Simulation summary

With DFT (r2SCAN), we obtain for Sr2MgAl3 [R-3m] a reflectance (450 nm) of 58 %, a reflectance (550 nm) of 59 %, a reflectance (633 nm) of 64 % and a reflectance (650 nm) of 64 %.
With DFT (r2SCAN), we obtain for Ni5IrZn6 [Cmmm] an interband ε2 (0.5 eV) of 48, an interband ε2 (0.75 eV) of 32, an interband ε2 (1 eV) of 29, an interband ε2 (1.25 eV) of 26, an interband ε2 (1.5 eV) of 22 and an interband ε2 (2 eV) of 17.
With DFT (r2SCAN), we obtain for K₂CrTe₃O₁₂ [C2/m] a distance to the next valence band of its spin of 0.25 eV.
Calculations on calcium palladium niobium oxide (Ca₂PdNbO₆) [P2₁/m] with DFT (r2SCAN) yield an energy above hull of 63 meV/atom, a cohesive energy of 5.70 eV/atom and a density of 5.16 g/cm³.
Calculations on TaCo₄Zn intermetallic [F-43m] with DFT (r2SCAN) yield a formation energy of -0.04 eV/atom.
Calculations on lanthanum aluminum carbide (La₃AlC₃) [Pmma] with r²SCAN+rVV10 yield a states at the Fermi level of 0.48 per eV per atom.
With r²SCAN+rVV10, we obtain for Ba₂SnTe₂Se₂ [P2₁/m] a gap slope with pressure of -128 meV/GPa, a calculated gap slope with log volume of 3.68 eV, a calculated least direct gap slope with log volume of 1.46 eV and a hydrostatic bulk modulus of 28.7 GPa.
With r²SCAN+rVV10, we obtain for Ba₂Pd₅Bi₃ intermetallic [Ibam] a states at Fermi level with spin-orbit coupling of 0.65 per eV per atom.
Calculations on Ca₂PdGa₇ intermetallic [P-4m2] with DFT (r2SCAN) yield a mean Bader charge (Ca) of 1.40 e, a mean Bader charge (Pd) of -0.85 e and a mean Bader charge (Ga) of -0.28 e.
Calculations on barium aluminum oxide (BaAl₄O₇) [Pnma] with hybrid DFT (HSE06) yield a calculated least direct gap of 5.54 eV and a calculated band gap with spin-orbit coupling of 5.55 eV.
Calculations on cesium copper cobalt fluoride (Cs₂Cu₃CoF₁₀) [P-1] with r²SCAN+U shifted to the HSE06 gap yield a refractive index at long wavelengths of 1.54, an electronic permittivity of 2.36, a refractive index at 589 nm of 1.55, a birefringence at long wavelengths of 0.058, a birefringence at 589 nm of 0.071 and a Abbe number of 43.
With DFT (r2SCAN), we obtain for Ag2ZnF6 [P21/c] a bulk over shear modulus of 3.60, a longitudinal sound speed of 3.60 km/s, a transverse sound speed of 1.62 km/s, a mean sound speed of 1.83 km/s, a Debye temperature of 223 K and a minimum lattice thermal conductivity of 0.64 W/(m K).
Calculations on cesium beryllium bromide (CsBe₂Br₅) [C2] with r²SCAN+rVV10 yield a formation energy of -1.42 eV/atom.
With DFT (r2SCAN), we obtain for Ba₂MgZn₂ intermetallic [C2/c] an elastic constant (C44) of 6.6 GPa, an elastic constant (C55) of 7.9 GPa, an elastic constant (C66) of 7.0 GPa, an elastic constant (C15) of 4.4 GPa, an elastic constant (C25) of -1.2 GPa and an elastic constant (C35) of 2.8 GPa.
With hybrid DFT (HSE06), we obtain for Sn₃TeSe₈ [R-3m] a calculated band gap of 0.30 eV.
Calculations on VHSe₂ [R3m] with r²SCAN+rVV10 shifted to the HSE06 gap yield a refractive index at long wavelengths of 3.60, an electronic permittivity of 12.9, a refractive index at 589 nm of 4.39, a birefringence at long wavelengths of 0.535, a birefringence at 589 nm of 1.022 and an onset of direct absorption at 1 per μm of 2.37 eV.
With hybrid DFT (HSE06), we obtain for CaU(PO₄)₂ [Pnma] a calculated least direct gap of 3.27 eV.
Calculations on slawsonite (SrAl₂Si₂O₈) with DFT (r2SCAN) yield an electron density of states mass of 0.47 m_e, an effective density of conduction states at 300 K of 8.1e+18 per cm³, a distance to the next conduction band of 1.71 eV, a hole mass of 13 m_e, a hole density of states mass of 13 m_e and an effective density of valence states at 300 K of 1.2e+21 per cm³.
With DFT (r2SCAN), we obtain for Sc4ZrN5 [Immm] an electrons per atom (filled shells, Sc 3d) of 1.5, a band centre from the Fermi level (filled shells, Sc 3d) of -3.87 eV, an electrons per atom (filled shells, Zr 4d) of 2.2, a band centre from the Fermi level (filled shells, Zr 4d) of -4.46 eV, an electrons per atom (filled shells, N 2p) of 4.2 and a band centre from the Fermi level (filled shells, N 2p) of -4.07 eV.
With DFT (r2SCAN), we obtain for Ni₇ZnSb₂As₂ [I4/mmm] a reflectance (450 nm) of 57 %, a reflectance (550 nm) of 61 %, a reflectance (633 nm) of 64 % and a reflectance (650 nm) of 66 %.
With DFT (r2SCAN), we obtain for TiRuOsSi [F-43m] a mean Bader charge (Ti) of 1.49 e, a mean Bader charge (Ru) of -0.72 e, a mean Bader charge (Os) of -1.28 e and a mean Bader charge (Si) of 0.51 e.
With DFT (r2SCAN), we obtain for zirconium tantalum carbide (Zr₂Ta₂C₃) [C2/m] a nearest neighbours (Ta–C) of 2.16 Å and a nearest neighbours (Zr–C) of 2.30 Å.
With DFT (r2SCAN), we obtain for Sr2Pt4ZnSi3 [P-4m2] an interband ε2 (3 eV) of 7.2 and an interband ε2 (5 eV) of 5.1.
Calculations on calcium cobalt germanide (CaCo₃Ge₂) [P6/mmm] with DFT (r2SCAN) yield an absorption of a small sphere in water (400 to 700 nm) of 19 μm²/μm³ and an absorption of a small sphere in water (700 to 1350 nm) of 6.5 μm²/μm³.
With DFT (r2SCAN), we obtain for CuAgAu₂ intermetallic [Pmm2] a field gradient Vzz (Cu) of 0.64 ×10²¹ V/m², a field gradient's asymmetry (Cu) of 0.12, a quadrupole coupling size (Cu) of 3.40 MHz, a highest NQR line (Cu) of 1.70 MHz, a field gradient Vzz (Ag) of 1.77 ×10²¹ V/m² and a field gradient's asymmetry (Ag) of 0.62.
With r²SCAN+rVV10, we obtain for InPS4 [C2221] an electron mass (along c) of 0.38 m_e, an electron mass (along a) of 0.68 m_e and an electron mass (along b) of 0.89 m_e.
When UCo3B2 (P6/mmm) is measured, the Debye temperature is 345 K (calorimetric, T^3 term of low-temperature specific heat). With DFT (r2SCAN), we obtain for UCo3B2 [P6/mmm] (remark: metallic, and in good metals electrons carry most of the heat) a bulk over shear modulus of 1.78, a longitudinal sound speed of 6.09 km/s, a transverse sound speed of 3.46 km/s, a mean sound speed of 3.84 km/s, a Debye temperature of 520 K and a minimum lattice thermal conductivity of 1.5 W/(m K).
With DFT (r2SCAN), we obtain for Sc₂AuZn intermetallic [Pmmn] a field gradient Vzz (Sc) of 0.50 ×10²¹ V/m², a field gradient's asymmetry (Sc) of 0.75, a quadrupole coupling size (Sc) of 2.69 MHz, a highest NQR line (Sc) of 0.541 MHz, a field gradient Vzz (Zn) of 2.27 ×10²¹ V/m² and a field gradient's asymmetry (Zn) of 0.60.
Calculations on Ca₄IrSn intermetallic [C2/c] with DFT (r2SCAN) yield a unscreened plasma energy of free electrons of 1.97 eV, a least unscreened plasma energy over polarisations of 1.81 eV, a lowest plasmon of 10.71 eV, a sunlight absorbed by an opaque piece of 52 %, a daylight through a 10 nm film of 33 % and a width of hyperbolic range of 0.00 eV.
Calculations on MgZn2Cr3O8 [R-3m] with r²SCAN+U yield a site moments (Cr) of 2.25 μB.
Calculations on Tb [Im-3m] with DFT (r2SCAN) yield a mean Bader basin volume (Tb) of 32.5 Å³.
With DFT (r2SCAN), we obtain for FeNiAl₂ intermetallic [P4/mmm] a plasma frequency of 3.53 eV, a rms Fermi velocity of 3.26 ×10⁵ m/s, a resistivity times mean free path of 14.4 ×10⁻¹⁶ Ω m², a lowest plasma frequency of 2.58 eV, a highest plasma frequency of 3.92 eV and a resistivity times mean free path along best axis of 11.5 ×10⁻¹⁶ Ω m².